Calculated properties

galena (lead sulfide) (space group Fm3̄m, no. 225) by PBE → shear modulus (Hill average) 30.35 GPa, Young's modulus (Hill average) 76.51 GPa, elastic constant C11 126.0 GPa, elastic constant C12 16.94 GPa, elastic constant C44 20.06 GPa, Poisson's ratio (Hill average) 0.261; vs experiment: shear modulus 34.3 GPa (isotropic-solid value), Young's modulus 70.2 GPa (300 K, ultrasonic pulse-echo), C11 127 GPa (galena, single crystal, 298 K), C12 29.8 GPa (galena, single crystal, 298 K), C44 25 GPa (single crystal), Poisson's ratio 0.28 (rock salt, ultrasonic sound velocity)
HInO2 (space group Pmn21) by LDA (remark: doubtful) → shortest distance between two atoms 1.149 Å
Ga₂AlIn₃Se₆, 2D sheet by PBEsol (remark: doubtful: the cell and its end members may not have kept one structure) → energy of mixing from InGaSe2 and InAlSe2 as such sheets -1.853 meV/atom
monoclinic ordered W₀.₅Mo₀.₅O₃ (space group Pc, no. 7), neutral native W interstitial, 32-atom cell, from the pure elements by PBE (remark: doubtful: it includes the strain energy of another functional's geometry) → formation energy -0.48 eV
L21 SnMgNi₂ by PBE → volume 14.7 Å³ per atom; vs experiment: volume 14.17 Å³/atom (diffraction)
tetragonal CoMnLi₂As₂ (space group P4̄m2, no. 115), (001)-oriented surface, 12.5 Å film by PBE (remark: doubtful) → mean distance to the nearest neighbour 2.506 Å, distance between the film's outermost nuclei 10.23 Å, shortest distance between two atoms 2.395 Å
LuNi2B2C (space group I4/mmm), neutral C vacancy, 30-atom cell, from the pure elements by LDA → formation energy 0.91 eV
Heusler AlRu₂Nb, (110)-oriented surface, 6.5 Å film by r2SCAN → density of states within about 0.2 eV of the Fermi level 0.707 states/eV per atom
L10 iron platinum, (101)-oriented surface, 17.5 Å film by PBE → magnetic moment 1.66 μB per atom
CdSnAs2 (space group R-3m), (11-20) surface, 8.0 Å film by optB88-vdW → work function 4.84 eV
monoclinic MgCaO₄ (space group P2₁/c, no. 14), (001)-oriented surface, 7.7 Å film by HSE06@PBE → calculated smallest direct gap 4.997 eV
rhombohedral nickel bromide (NiBr₂) (space group R3̄m, no. 166), 2D sheet, 3 layers by LDA → cleavage energy 0.22 J/m²
GeSi11 (space group P3m1), As substituting for Si (site 3 of 11), 1 in 33 by LDA → substitution energy 0.42 eV
orthorhombic tantalum pentoxide (Ta₂O₅) (space group Pmmn, no. 59), (010)-oriented surface, 6.5 Å film by HSE06@PBE → calculated band gap 3.79 eV; vs experiment: Ta2O5 (phase not stated): band gap 4.0 eV (n-type)
cristobalite-type boron phosphate (space group I4̄, no. 82), Hg substituting for B, 1 in 8 by AM05 → net spin moment of the cell 1 μB, largest spin moment on one atom 0.186 μB
tetragonal ordered Mg₀.₅Cd₀.₅Te (space group P4̄m2, no. 115), neutral Cd on the Mg site, 32-atom cell, from the pure elements by PET-OMat-S+D3(BJ) (machine-learned potential) → formation energy 0.91 eV